Simulation summary

r²SCAN0 run on Sr2CrO3 (Immm) finished: volume = 14.7 Å³ per atom
HSE06 run on Ba3Sr9Bi4Br12 (C2) finished: volume = 41.6 Å³ per atom
r²SCAN run on triclinic Al5GaZn4S12 (P1, #1) finished: volume = 21.6 Å³ per atom
r²SCAN run on monoclinic AlGa4Ir2Co3 (C2/m, #12) finished: volume = 12.6 Å³ per atom
r²SCAN+rVV10 run on trigonal antimony telluride (P-3c1, #165) finished: volume = 34.2 Å³ per atom [experiment: Sb2Te3 (R-3m): volume 31.97 Å³/atom (302 K, diffraction)]
r²SCAN+rVV10 run on LiTaTe2 (P63/mmc) finished: volume = 22.4 Å³ per atom
r²SCAN+rVV10 run on LiSr2CuAs2 (Pmmn) finished: volume = 22.7 Å³ per atom
HSE06 run on orthorhombic zinc hydroxyfluoride (P212121, #19) finished: volume = 9.1 Å³ per atom [experiment: Zn(OH)F (Pnma): volume 9.38 Å³/atom (diffraction)]
r²SCAN+rVV10 run on tetragonal MgNa2GeTe4 (I-42m, #121) finished: volume = 35.4 Å³ per atom
r²SCAN run on Na2TiO3 (Cmc21) finished: volume = 14.4 Å³ per atom
PBEsol run on ThRuInH2 (P63/mmc) finished: volume = 14.6 Å³ per atom
PBEsol run on monoclinic WSn2O5 (C2/m, #12) finished: volume = 16.5 Å³ per atom
r²SCAN run on Ta4Sb (P4/nmm) finished: volume = 20.1 Å³ per atom
HSE06 run on triclinic Sn3ZnO7 (P-1, #2) finished: volume = 11.9 Å³ per atom
r²SCAN run on orthorhombic Ga2ZnP2S (Pmn21, #31) finished: volume = 20.1 Å³ per atom
r²SCAN run on tetragonal Mo3Ta3N4 (P4mm, #99) finished: volume = 11.6 Å³ per atom
r²SCAN+rVV10 run on Pd4Pt4Bi (I4/mmm) finished: volume = 15.8 Å³ per atom
r²SCAN+rVV10 run on orthorhombic SnYLaBaOS (Cmcm, #63) finished: volume = 25.3 Å³ per atom
r²SCAN+rVV10 run on rhombohedral K6H4O (R-3c, #167) finished: volume = 23.2 Å³ per atom
r²SCAN+rVV10 run on GeSi2O6 (Pbcn) finished: volume = 8.1 Å³ per atom
r²SCAN run on triclinic Sn5O6 (P-1, #2) finished: volume = 18.0 Å³ per atom
r²SCAN run on Zn5TeS4 (I-4) finished: volume = 21.1 Å³ per atom
optB86b-vdW run on orthorhombic bismuth (Fmmm, #69) finished: volume = 32.6 Å³ per atom [experiment: Bi (R-3m): volume 35.38 Å³/atom (diffraction)]
r²SCAN+rVV10 run on trigonal H2Si2C2O (P-3m1, #164) finished: volume = 9.6 Å³ per atom
r²SCAN run on monoclinic Ta13O33 (P2/m, #10) finished: volume = 12.3 Å³ per atom
r²SCAN run on rhombohedral ScAlB2O6 (R-3, #148) finished: volume = 8.9 Å³ per atom
r²SCAN run on tetragonal Co2HfSi2 (P4/nmm, #129) finished: volume = 13.1 Å³ per atom
r²SCAN run on Ga15RuON15 (Cm) finished: volume = 11.6 Å³ per atom
r²SCANh run on rhombohedral Nb3BiAg3Na9O16 (R3m, #160) finished: volume = 12.7 Å³ per atom
r²SCAN run on Ba6Sr21O26 (Fm-3m) finished: volume = 18.4 Å³ per atom
r²SCAN+rVV10 run on L12 Ni3Ge finished: volume = 10.9 Å³ per atom
r²SCAN+rVV10 run on Na2SnGeP2 (Pmc21) finished: volume = 23.2 Å³ per atom